Compound; Space group; Case; Functional; Volume [Å³/atom]; measured
hcp elemental cadmium; P6_3/mmc, #194; -; HSE06; 22; volume 21.59 Å³/atom (diffraction)
ordered MgSe0.25Te0.75; I-42m, #121; biaxially strained by -1.6% in the (001) plane; LDA; 30; -
BaCu2O2; I41/amd; -; LDA+U; 15; volume 16.48 Å³/atom (diffraction)
RuTi; Pnma, #62; -; PET-OMat-S (machine-learned potential); 15; RuTi (Pm-3m): volume 14.47 Å³/atom (diffraction)
TiO2; P3221; -; rigid-ion Morse (force field); 19; TiO2 (P42/mnm): volume 10.38 Å³/atom (diffraction)
gallium(III) phosphate (GaPO4); I-4, #82; -; WC; 14; GaPO4 (P3121): volume 12.60 Å³/atom (173 K, diffraction)
Be6Te5O; P31m; -; PBEsol; 19; -
AgScSSe; R-3m, #166; -; HSE06; 21; -
Co4Sc2BCSi2; Amm2, #38; -; MACE-MPA-0 (machine-learned potential); 12; -
MgAg2Al2; C2/m; +2.4% biaxial strain in the (001) plane; HSE06; 18; -
K3Lu3Se2S4; C2/m; -; PBEsol; 25; -
SnSi4O9; C2, #5; -; PBEsol; 11; -
PtRhSc2; P4/mmm, #123; -; PBEsol; 17; -
NbTaCa4N6; C2, #5; -; SevenNet-l3i5 (machine-learned potential); 13; -
Hf2GeN4; I-42d; -; r2SCAN+D3(BJ); 13; -
NiTa5; C2/m, #12; -; PBEsol; 17; -
SrCaAgBi; F-43m; -; SCAN; 30; -
CrTiN; P4/nmm, #129; -; HSE06; 10; -
Rb3BAs2; C2/c, #15; pressurized to 1.5 GPa; r2SCAN+rVV10; 32; Rb3BAs2 (C2/c) at ambient pressure: volume 34.62 Å³/atom (diffraction)
AgNiTe; P4/nmm, #129; -; MACE-MPA-0 (machine-learned potential); 19; -
HfPtNiCu; Pmmm; -; r2SCAN+SOC; 14; -
Ru5Ti; Cmmm, #65; -; MACE-MPA-0 (machine-learned potential); 14; -
magnesium tellurite molybdate (MgMoTeO6); P312, #149; -; HSE06; 12; MgMoTeO6 (P21212): volume 13.12 Å³/atom (296 K, diffraction)
SnSrN; P4/nmm, #129; -; HSE06; 21; -
Zr3Ag; P-6m2, #187; -; PET-OMat-S (machine-learned potential); 22; Zr3Ag (P4/mmm): volume 20.78 Å³/atom (diffraction)
ZrScP2; I4_1/amd, #141; -; r²SCAN; 19; -
BiAlGaSb; Cc, #9; -; PET-MAD-S 1.6 (machine-learned potential); 31; -
CrMo2W; F-43m, #216; -; BEEF-vdW; 15; -
Hf2WS5Te; P3m1, #156; -; HSE06+D3(BJ); 20; -
Mo4W3Nb2; P-3m1, #164; biaxially strained by -0.5% in the (0001) plane; r²SCAN; 16; -
2H-SiC; P63mc; -1.5% biaxial strain in the (11-20) plane; PET-OMAD-S (machine-learned potential); 10; unstrained SiC (P63mc): volume 10.34 Å³/atom (diffraction)
ScLuB4; Pmmm, #47; -; HISS; 11; -